Simulation summary

## Nb3VTa2C6 [C2/m], +0.75% isotropic strain within the (100) plane
PET-OMAD-S (machine-learned potential) results
cell volume per atom: 10.8 Å³/atom

## InAu [P4/mmm], +3% [001] uniaxial strain
PBE results
cell volume per atom: 21.5 Å³/atom

## wurtzite SiC, -0.75% isotropic strain within the (0001) plane
PBE results
cell volume per atom: 10.3 Å³/atom
experiment: unstrained SiC (P63mc): volume = 10.34 Å³/atom (diffraction)

## Sr5Cr2VO10 [I4mm]
PBE+U results
cell volume per atom: 14.3 Å³/atom

## ordered W0.75Mo0.25Si2 [C2/m]
PBEsol results
cell volume per atom: 13.4 Å³/atom

## ReWS4 [P-6m2]
rev-vdW-DF2 results
cell volume per atom: 17.8 Å³/atom

## ordered CuCl0.5Br0.5 [P3m1], +0.8% isotropic strain within the (0001) plane
PBE results
cell volume per atom: 22.1 Å³/atom

## MnNi [P4/mmm], +0.75% [001] uniaxial strain
MEAM (force field) results
cell volume per atom: 11.7 Å³/atom
experiment: unstrained MnNi (P4/mmm): volume = 11.89 Å³/atom (diffraction)

## GaIn3Te2Se2 [F222], -2% [001] uniaxial strain
r2SCAN results
cell volume per atom: 29.6 Å³/atom

## BeZnSeTe [Pmm2], +3.6% biaxial strain in the (100) plane
PBE+D3(BJ) results
cell volume per atom: 23.7 Å³/atom

## GeSi3C3Sn [Cm], +3% [100] uniaxial strain
PET-MAD-S 1.6+D3(BJ) (machine-learned potential) results
cell volume per atom: 13.9 Å³/atom

## ordered WS1.25Se0.75 [Cm], Cm-ordered, unlike-pair fraction 25%
GFN1-xTB (tight binding) results
cell volume per atom: 17.7 Å³/atom

## isoferroplatinum (FePt3)
revPBE results
remark: not the ground state
cell volume per atom: 15.2 Å³/atom
experiment: volume = 14.42 Å³/atom (diffraction)

## layered hexagonal ScN
PBE results
cell volume per atom: 13.5 Å³/atom
experiment: ScN (Fm-3m): volume = 10.94 Å³/atom (diffraction)

## BiCuTeCl2 [Cmcm]
MACE-MPA-0+D3(BJ) (machine-learned potential) results
cell volume per atom: 24.9 Å³/atom

## CrZrN2 [P-3m1]
PBEsol results
remark: not the ground state
cell volume per atom: 10.4 Å³/atom

## Ga2TiO5 [C2/c]
PBE results
cell volume per atom: 10.5 Å³/atom

## Al6WTi [P4/mmm], -0.8% isotropic strain within the (001) plane
PW91 results
cell volume per atom: 15.3 Å³/atom

## AlTaO4 [Cmc21], +0.75% biaxial strain in the (001) plane
PBEsol results
cell volume per atom: 11.9 Å³/atom
experiment: unstrained AlTaO4 (C2/m): volume = 11.73 Å³/atom (diffraction)

## K2ClBr [R-3m]
SevenNet-l3i5+D3(BJ) (machine-learned potential) results
cell volume per atom: 32.9 Å³/atom

## ScGe2BiSe5 [P3m1], +2% isotropic strain within the (0001) plane
rev-vdW-DF2 results
cell volume per atom: 25.6 Å³/atom

## ZrAgS2 [R3m]
PBE results
cell volume per atom: 19.6 Å³/atom

## TaZrGe2 [Pmm2], under an applied pressure of 5 GPa
MS2 results
cell volume per atom: 17.1 Å³/atom

## Cd8SSeTe6 [Pmm2]
PBE results
cell volume per atom: 33.6 Å³/atom